Experiment gives unstrained In2S3 (β, I41/amd) a smallest direct gap of 2.03 eV (300 K, optical). In2S3 in Imm2 (+2% uniaxial strain along [100]) was studied in HSE06, where its calculated smallest direct gap equals 1.943 eV.

MgBeCd4Se2Te4 in C2 (+1% uniaxial strain along [010]) was studied in LDA, where its calculated smallest direct gap equals 0.696 eV.

tetragonal Fr5CuO2Te in P4/mmm was studied in optB86b-vdW+U, where its calculated smallest direct gap equals 0.408 eV.

Within HSE06, trigonal MgCdZnO3 in P3m1 (under biaxial strain of -1.5% in the (0001) plane, other dimensions fixed) is found to have a calculated smallest direct gap of 1.874 eV.

high-cristobalite aluminum orthophosphate was studied in B3PW91, where its calculated smallest direct gap equals 7.750 eV.

monoclinic Zn6S5Te in Cm was studied in PBEsol, where its calculated smallest direct gap equals 0.795 eV.

In experiments on unstrained ZnS (4H, P63mc), the band gap is 3.85 eV. Within HSE12, 4H-zinc(II) sulfide in P63mc (+2% uniaxial deformation along [11-20], cell otherwise fixed) is found to have a calculated smallest direct gap of 3.673 eV.

monoclinic ordered In0.25Ga0.25Al0.5N in C2/m (pressure: 7.5 GPa) was studied in LDA, where its calculated smallest direct gap equals 2.144 eV.

orthorhombic Ca2PF in Pmmn was studied in evGW0@r²SCAN, where its calculated smallest direct gap equals 2.650 eV.

In experiments on Y2O3 (Ia-3), the band gap is 5.6 eV (approximate). Within HSE06, hexagonal yttrium(III) oxide in P-3m1 is found to have a calculated smallest direct gap of 6.193 eV.

Within WC, trigonal Sr2CdO3 in P-3m1 (in the Ca2CdO3 lattice) is found to have a calculated smallest direct gap of 3.124 eV.

rhombohedral Hg2AlBiO6 in R3 (in the Cd2AlBiO6 lattice) was studied in HSE06, where its calculated smallest direct gap equals 1.481 eV.

Within HISS+SOC, hexagonal LaCO3F in P-62m (under +1.2% shear between [0001] and [11-20]) is found to have a calculated smallest direct gap of 8.136 eV.

tetragonal AlB3N4 in P-4m2 (-1.5% [110] uniaxial strain) was studied in DD-RSH-CAM, where its calculated smallest direct gap equals 5.709 eV.

In experiments on CdSe (hexagonal, P63mc), the band gap is 1.74 eV. Within HSE06, rhombohedral cadmium(II) selenide (CdSe) in R3m is found to have a calculated smallest direct gap of 1.576 eV.

orthorhombic MgSi2O5 in Cmcm (in the MgTi2O5 lattice) was studied in HSE06, where its calculated smallest direct gap equals 4.727 eV.

Within HSE06, monoclinic strontium dioxide (SrO2) in C2/c ((001) in-plane biaxial strain of -0.75%) is found to have a calculated smallest direct gap of 5.440 eV.

Within DD-r²SCANH, tetragonal Na3Hg2In3Te8 in P-4 (pressure: 1.5 GPa) is found to have a calculated smallest direct gap of 1.661 eV.

In experiments on CuBS2 (I-42d), the band gap is 3.61 eV (powder, UV-Vis diffuse reflectance). tetragonal CuBS2 in I-42d was studied in DD-RSH-CAM, where its calculated smallest direct gap equals 3.050 eV.

As measured, unstrained AlP (F-43m) has a smallest direct gap of 3.62 eV (experimental value from Madelung's handbook). Within evGW@r²SCAN, AlP in P42/mnm (+1.5% uniaxial strain along [001]) is found to have a calculated smallest direct gap of 2.635 eV.

rhombohedral Te2Se in R3m ((0001) in-plane biaxial strain of +1.2%) was studied in mTASK, where its calculated smallest direct gap equals 1.015 eV.

Within evGW0@r²SCAN, K2CdZnF6 in Fm-3m is found to have a calculated smallest direct gap of 7.539 eV.

Within GW (G0W0 from r²SCAN), GaAlN2 in P-4m2 (remark: doubtful: the differences between the cells may be largely numerical noise or rounding) is found to have a calculated smallest direct gap of 4.437 eV.

Hf2SnGeO8 in Cmm2 was studied in WC, where its calculated smallest direct gap equals 2.334 eV.